Computed values

HSE06 predicts that AlAuS2 (Ibam, No. 72) has a calculated VBM–CBM gap of 2.04 eV.
r²SCAN+rVV10 gives BaCr2Se4 (Pmmn) a calculated VBM–CBM gap of 1.31 eV.
HSE06 gives Ba3TeSe2 (Immm) a calculated VBM–CBM gap of 2.49 eV.
GW (G0W0@r²SCAN) predicts that BiO8V2Y (I-4m2, No. 119) has a calculated VBM–CBM gap of 4.61 eV. When Bi0.5Y0.5VO4 (alloy, I41/amd) is measured, the band gap is 2.7 eV (diffuse reflectance onset).
HSE06 predicts that F2I2K2Pb (I4/mmm, No. 139) has a calculated VBM–CBM gap of 3.90 eV.
HSE06 predicts that Sr2Ag(AsO4)2 (C2/m) has a calculated VBM–CBM gap of 2.22 eV.
HSE06 predicts that CrMn4S8 (R-3m, No. 166) has a calculated VBM–CBM gap of 0.00 eV.
GW (G0W0@r²SCAN) gives ClHoO4W (C2/m, No. 12) (remark: 4f levels left out) a calculated VBM–CBM gap of 6.10 eV.
HSE06 predicts that Sr5Ga2P6 (Pbam) has a calculated VBM–CBM gap of 0.73 eV.
HSE06 gives MgRb2Se4Sn (I-42m, No. 121) a calculated VBM–CBM gap of 2.95 eV.
HSE06 gives LaAuO2 (Immm) a calculated VBM–CBM gap of 1.98 eV.
HSE06 gives NiPt (Pmma, No. 51) a calculated VBM–CBM gap of 0.00 eV. In the lab, Pt0.5Ni0.5 (alloy, disordered fcc, Fm-3m) shows a band gap of 0 eV (a metal, no gap).
HSE06 gives Br8Cs3GeTl3 (R-3m, No. 166) a calculated VBM–CBM gap of 3.77 eV.
HSE06 gives CsSrAsBr6 (P312) a calculated VBM–CBM gap of 3.97 eV.
HSE06 gives Ba2LaVO6 (Fm-3m) a calculated VBM–CBM gap of 2.92 eV.
HSE06 predicts that SrThP2 (R-3m) has a calculated VBM–CBM gap of 0.89 eV.